Computed values

r²SCAN0 run on lacunar spinel AlV4S8 (space group F-43m, cubic) finished: formation enthalpy = -1.48 eV/atom
r²SCAN+rVV10 run on Ac2Br5 (space group P21/m, monoclinic) finished: formation enthalpy = -2.24 eV/atom
DFT-r2SCAN run on La4Mg3Fe (space group P4/mmm) finished: formation enthalpy = 0.00 eV/atom
r²SCAN+U run on TiNbO4 (space group I-4m2, tetragonal) finished: formation enthalpy = -3.08 eV/atom
DFT-r2SCAN run on Ba2CeNpO6 (space group Fm-3m) finished: formation enthalpy = -3.39 eV/atom
DFT-r2SCAN run on La2RhAl4Ge2 (space group I4/mmm, tetragonal) finished: formation enthalpy = -0.83 eV/atom
DFT-r2SCAN run on Y3Al2Ge2 (space group Immm) finished: formation enthalpy = -0.80 eV/atom
r²SCAN+rVV10 run on Tl2MnSiS4 (space group P-1) finished: formation enthalpy = -0.77 eV/atom
PBE0 run on Pt2Si (space group I4/mmm) finished: formation enthalpy = -0.85 eV/atom [measured: formation enthalpy = -190 kJ/mol, or -0.64 eV/atom (298.15 K, calorimetry)]
r²SCAN+rVV10 run on La7P5S (space group Cmcm) finished: formation enthalpy = -1.74 eV/atom
PBE0 run on LaPt (space group Cmcm, orthorhombic) finished: formation enthalpy = -1.29 eV/atom [measured: formation enthalpy = -199 kJ/mol (298 K, high temperature calorimetry)]
r²SCAN0 run on V2CAs (space group P63/mmc, hexagonal) finished: formation enthalpy = -0.64 eV/atom
DFT-r2SCAN run on Ta2Ru3Sn (space group Pmmm, orthorhombic) finished: formation enthalpy = -0.30 eV/atom
r²SCAN+rVV10 run on Ba2PtAl (space group R3m, rhombohedral) finished: formation enthalpy = -0.64 eV/atom
r²SCAN+rVV10 run on Ba4AgI5 (space group Immm, orthorhombic) finished: formation enthalpy = -1.54 eV/atom
revTPSS run on LaAgSb2 (space group P4/nmm, tetragonal) finished: formation enthalpy = -0.81 eV/atom
DFT-r2SCAN run on BiU2O2 (space group I4/mmm) finished: formation enthalpy = -2.44 eV/atom
DFT-r2SCAN run on Li3Pt3O8 (space group R-3m, rhombohedral) finished: formation enthalpy = -1.18 eV/atom
DFT-r2SCAN run on Rb4NpO6 (space group R-3c, rhombohedral) finished: formation enthalpy = -2.09 eV/atom